DFT results

Within DFT (r2SCAN), CaTi2O5 in #63 is found to have an atomic volume of 15 Å³ per atom.
Zn3SeTe2 in P3m1 was studied in Stillinger-Weber (force field), where its B0 equals 69 GPa.
TiSnO4 in #65 was studied in AM05, where its theoretical electronic band gap equals 1.5 eV.
In3Ga3As5Sb in #8 (ε_[010] = +2.25%, uniaxial) was studied in DFT (PBE), where its energy difference ΔE with respect to the unstrained lattice equals 3.054 meV/atom and its σ (uniaxial, tension positive) equals 1.637 GPa.
Within DFT (PBE), Ti2TaAl3 in #47 (biaxial ε∥ = +2%, (100) plane) is found to have an atomic volume of 17 Å³ per atom.
Within RPBE, CaZn3O4 in #25 (remark: doubtful) is found to have a mh* (harmonic average over directions) of 4.481 m_e.
Within GFN1-xTB (tight binding), SbB5P6 in Amm2 is found to have an atomic volume of 17 Å³ per atom.
Within PBE+U, CoTeO2F2 in C2/c is found to have a unit-cell parameter a of 12.06 Å, a b-axis lattice constant of 5.205 Å, a lattice constant c of 5.283 Å and a β angle of the conventional unit cell of 110.1 °.
Sc3Al2BN6 in #156 (in the unit cell of Ga3Al2BN6) was studied in DFT (PBE), where its mean NN distance equals 1.812 Å and its ⟨dNN⟩ (Sc site, 4-fold coordination) equals 1.974 Å.
Within AM05, Ba2ZrTiO6 in #225 (initially in the Fm-3m phase) is found to have an enthalpy of formation of -3.4 eV atom⁻¹.
Within DFT (PBE), a sheet of HfMoN2Cl2 (remark: doubtful) is found to have a workfunction of 4.9 eV.
Within PET-OMat-S (machine-learned potential), TiCoPt3Si10 in #160 is found to have an elastic stiffness constant C44 of 28.92 GPa, a Poisson's ratio (Hill) of 0.364, a polycrystalline longitudinal elastic wave velocity vl of 5.172 km s⁻¹, a vt (polycrystal) of 2.391 km s⁻¹ and a Debye temperature (elastic) of 320.2 K.
Zn2PCl in P3m1 (-0.75% biaxial strain in the (0001) plane) was studied in PBE+D3(BJ), where its lattice strain perpendicular to the (0001) planes equals 0.364 %.
Within DFT (r2SCAN), MgHg5S6 in #8 is found to have a theoretical electronic band gap of 0.4 eV.
Within PET-MAD-S 1.6 (machine-learned potential), SnSi4Ge5 in #119 (ε = +1% along [110], all other strain components zero) is found to have an energy difference ΔE with respect to the unstrained lattice of 0.819 meV/atom and a σ (uniaxial, tension positive) of 1.134 GPa.
Experimentally, unstrained GaN (P63mc) has a volume of 11.52 Å³/atom (diffraction). gallium mononitride (GaN) (ε_[1-100] = +2%, uniaxial) was studied in Stillinger-Weber (force field), where its atomic volume equals 12 Å³ per atom.
Within PBE+D3(BJ), Cd2PI in R3m (+3% uniaxial strain along [1-100]) is found to have a theoretical electronic band gap of 0.0 eV.
Measurements on GeO2 (phase not stated) find a formation enthalpy of -551 kJ/mol (298 K). Within DFT (r2SCAN), ideal beta-cristobalite germanium(IV) oxide is found to have an enthalpy of formation of -1.6 eV atom⁻¹.
Within MEAM (force field), MnCoFe6 in #166 is found to have an atomic volume of 12 Å³ per atom.
SnGe2O6 in #5 (in the unit cell of SnSi2O6) was studied in DFT (r2SCAN), where its theoretical electronic band gap equals 3.2 eV.
Ca2PbSn5 in #47 was studied in DFT (PBEsol), where its unit-cell parameter a equals 4.720 Å, its b-axis lattice constant equals 4.722 Å, its lattice constant c equals 9.447 Å, its ρ equals 6.947 g cm⁻³, its mean NN distance equals 3.317 Å and its shortest Sn–neighbor distance in the first coordination shell equals 3.308 Å.
WMoO6 in Imma (+0.5% uniaxial strain along [010]) was studied in DFT (r2SCAN), where its unit-cell parameter a equals 7.490 Å, its b-axis lattice constant equals 7.525 Å, its lattice constant c equals 8.016 Å, its ρ equals 5.525 g cm⁻³, its mean NN distance equals 1.814 Å and its shortest Mo–neighbor distance in the first coordination shell equals 1.720 Å.
Cd2SeTe in P-4m2 was studied in SCAN (remark: doubtful: it includes the strain energy of another functional's geometry), where its relative total energy (R-3m phase taken as zero) equals -145.4 meV/atom.
magnesium metagermanate (MgGeO3) in #155 ((11-20)-plane biaxial strain: +1.6%, cell clamped out of plane) was studied in DFT (r2SCAN) (remark: doubtful), where its mh* (harmonic average over directions) equals 2.498 m_e.
Cr2MoN3 in #164 was studied in DFT (PBEsol), where its average DOS within approximately ±0.2 eV of the Fermi level equals 0.901 states/eV per atom, its spin polarisation in the vicinity of the Fermi level equals 51.78 % and its maximum local spin moment equals 2.302 Bohr magnetons.
Within DFT (PBEsol), HfZrMo2N4 in #25 (biaxial ε∥ = +2%, (001) plane) is found to have an average DOS within approximately ±0.2 eV of the Fermi level of 0.312 states/eV per atom, an energy difference ΔE with respect to the unstrained lattice of 15.94 meV/atom and an average in-plane normal stress (+ tensile, − compressive) of 11.73 GPa.
Within MACE-MPA-0 (machine-learned potential), Pt3NiSi4 in #6 (biaxial ε∥ = -1%, (001) plane) is found to have an atomic volume of 14 Å³ per atom.
SrGa2TiO6 in #155 was studied in LAK (remark: doubtful), where its mh* (harmonic average over directions) equals 2.075 m_e.
Within HSE03, CdZn2Ga2O6 in #160 is found to have a theoretical electronic band gap of 1.5 eV.
Measurements on CdGa2S4 (thiogallate, I-4) find a smallest direct gap of 3.25 eV (300 K, forbidden transition, optical). Within DFT-LDA, cadmium gallium sulfide (CdGa2S4) in #227 is found to have a theoretical Eg (direct) of 1.484 eV.
titanium monoarsenide (TiAs) in #225 was studied in DFT (PBEsol), where its elastic stiffness constant C44 equals 41.26 GPa, its Poisson's ratio (Hill) equals 0.275, its polycrystalline longitudinal elastic wave velocity vl equals 6.017 km s⁻¹, its vt (polycrystal) equals 3.352 km s⁻¹ and its Debye temperature (elastic) equals 433.5 K.
Within SevenNet-0 (machine-learned potential), Hf2Co12P7 in #174 is found to have a B0 of 220 GPa.